Crystal  Symmetry  System  Functional  Computed band gap [eV]  measured
gallium aluminum phosphide Ga₂Al₅P₇  #44  -  HSE  2.21  -
rock-salt indium monoselenide  #225  under uniaxial strain of +2% in the [001] direction  GGA-PBEsol  0.00  unstrained InSe (γ (InSe-I)): band gap 1.27 eV (298 K)
Mg2Hg2Se3Te  R3m  +2% biaxial strain in the (11-20) plane, other dimensions held  r2SCANh  0.76  -
cesium magnesium mercury arsenide CsMg₂Hg₂As₃  #47  -  PBEsol+D3(BJ)  0.00  -
copper hafnium phosphide Cu₂HfP₂  #164  4 GPa  HSE12s  0.00  -
ordered AlAs₀.₅Sb₀.₅  #115  -1.5% axial strain along [110] at fixed cross-section  HSE  1.32  -
gallium(II) sulfide  #166  shear strain of +2.25% between the [11̄00] and [0001] directions  LDA (VWN)  1.35  GaS (3-layer polytype, R-3m): band gap 2.55 eV (film, room-temperature photoluminescence)
ordered Ge₀.₅Si₀.₅O₂  #20  -  GGA-PBEsol  4.33  -